DFT results

PBE0 run on F4LiOTa [Imm2] finished: calculated band gap = 7.18 eV
r2SCAN meta-GGA run on BaNiS2 [P4/nmm] finished: volume = 22.4 Å³ per atom; vs measured: volume = 21.82 Å³/atom (diffraction)